DFT results

| crystal | symmetry | case | expt. | functional | remark | result |
|---|---|---|---|---|---|---|
| ordered Ge0.125Si0.875O2 | P3_121, trigonal | - | - | HSE06 with spin-orbit coupling | - | theoretical VBM–CBM gap 7.30 eV |
| Ga2Ag3Ca (131) surface | Cmmm, orthorhombic | - | - | DFT (r2SCAN) | - | workfunction 3.91 eV |
| Al3AgAs2Se2 (001) surface | P-4m2, tetragonal | - | - | DFT (r2SCAN) | may be polar | surface energy 0.99 J/m2 |
| SiS2 | P2_1/c, monoclinic | - | - | vdW-DF-cx | - | magnetic moment 0.00 μB per atom |
| AlCdAgTe3 (010) surface | Cc, monoclinic | - | - | DFT (r2SCAN) | - | surface energy 0.22 J/m2 |
| AuSr2Sb | Fm-3m, cubic | - | - | r2SCAN with spin-orbit coupling | - | electronic band gap (r2SCAN meta-GGA, SOC included) 0.67 eV |
| BiSc2O2 | I4/mmm | - | - | phonons alone in PBEsol, at 300 K, with spin-orbit coupling | - | phonon-limited electrical resistivity at room temperature including spin-orbit coupling 33.56 μΩ·cm; electron mean free path λ at room temperature (with SOC) 7.5 nm |
| AlNiCa2O5 | Ima2, orthorhombic | - | - | r2SCAN, from the optical spectrum | - | Drude plasma frequency 1.70 eV |
| BeHg2Te3 | Cc, monoclinic | temperature: 300 | - | DFT (r2SCAN) | - | maximum directional lattice thermal conductivity at room temperature from the Boltzmann transport equation with r2SCAN 0.77 W/m-K; isotopically pure average lattice thermal conductivity at room temperature (r2SCAN, BTE) 0.72 W/m-K; relative weight of four-phonon processes in the scattering of heat-conducting phonons at room temperature (r2SCAN Boltzmann transport) 27.6 %; κ-weighted median phonon MFP (r2SCAN, BTE, 300 K) 58.9 nm; phononic thermal conductivity κph parallel to the crystallographic a axis at room temperature from the BTE at the r2SCAN level 0.74 W/m-K; component of the lattice thermal conductivity tensor along b at room temperature (DFT-r2SCAN, BTE) 0.64 W/m-K |
| Bi3AgS5 | C2/m, monoclinic | - | - | the Bethe-Salpeter equation for an X-ray absorption spectrum (on r2SCAN's bands) | at one of S's 5 sites | BSE absorption cross-section at the first S K-edge peak 0.31 Mb |
| Rb3O | P6_3/mcm, hexagonal | - | - | DFT (r2SCAN) | - | atomic volume 55.8 Å3/atom |
| rock-salt PbSe | Fm-3m, cubic | temperature: 300 | thermal conductivity = 2 W/(m K) (300 K) | DFT (PBEsol) | - | largest principal value of the PBEsol BTE lattice thermal conductivity tensor at room temperature 1.90 W/m-K; directionally averaged isotopically pure lattice thermal conductivity κ_lat at room temperature from the Boltzmann transport equation with the PBEsol functional 1.91 W/m-K; τ_4ph⁻¹/τ_tot⁻¹ of heat-carrying modes (300 K, BTE, PBEsol) 15.9 %; mean free path at which the normalised cumulative κph reaches 0.5 at room temperature in PBEsol BTE calculations 5.3 nm; phonon thermal conductivity in the a direction at room temperature from the BTE with PBEsol force constants 1.90 W/m-K; PBEsol phonon thermal conductivity in the b direction at room temperature from Boltzmann transport theory 1.90 W/m-K |